Q: What does HSE06 hybrid DFT give for RbPd2Se3 in P-3m1?
A: The computed least direct gap is 1.35 eV.

Task: estimate the HSE06 hybrid DFT result for Cu2AsPS2 in C2221.
Answer: computed least direct gap 1.39 eV

Task: estimate the HSE06 hybrid DFT result for Sb2Te3 in P-3m1.
Answer: computed least direct gap 0.48 eV

Task: estimate the HSE06 hybrid DFT result for KNaZn2As2 in P-3m1.
Answer: computed least direct gap 1.21 eV

Q: What does HSE06 hybrid DFT give for CaSn2F6 in P-1?
A: The computed least direct gap is 4.37 eV.

Q: What does HSE06 hybrid DFT give for sulvanite Cu3NbTe4?
A: The computed least direct gap is 2.04 eV.

Q: What does HSE06 hybrid DFT give for Al2CO in R-3m?
A: The computed least direct gap is 1.37 eV.

Task: estimate the HSE06 hybrid DFT result for Zr3N4 in R-3m.
Answer: computed least direct gap 2.06 eV
Experimentally, Zr3N4 (cubic Th3P4 type, I-43d) has a band gap of 1.6 eV (direct; spectroscopy combined with theory, soft X-ray spectroscopy).

Task: estimate the HSE06 hybrid DFT result for Bi3SBr3 in C2/m.
Answer: computed least direct gap 0.64 eV

Q: What does HSE06 hybrid DFT give for CuI in P4/nmm?
A: The computed least direct gap is 2.85 eV.
Measurements on CuI (F-43m) find a band gap of 3.0 eV.

Q: What does r2SCAN meta-GGA give for NaSbS2 in P2/c?
A: The computed least direct gap is 2.00 eV.
As measured, NaSbS2 (alloy, Fm-3m) has a smallest direct gap of 2.0 eV (film, optical absorption).

Q: What does HSE06 hybrid DFT give for MgBe2N2 in P-3m1?
A: The computed least direct gap is 6.56 eV.

Task: estimate the HSE06 hybrid DFT result for K2AgSbS3 in Cm.
Answer: computed least direct gap 2.12 eV and density 3.18 g/cm³

Q: What does HSE06 hybrid DFT give for ZnIn2Se4 in R3m?
A: The computed least direct gap is 0.73 eV.
Experimentally, ZnIn2Se4 (alloy, I-42m) has a smallest direct gap of 1.82 eV.

Task: estimate the r2SCAN meta-GGA result for Sr3MgP in Pm-3m.
Answer: computed least direct gap 0.56 eV

Q: What does HSE06 hybrid DFT give for SrZnAsP in Imm2?
A: The computed least direct gap is 0.61 eV and the density is 4.87 g/cm³.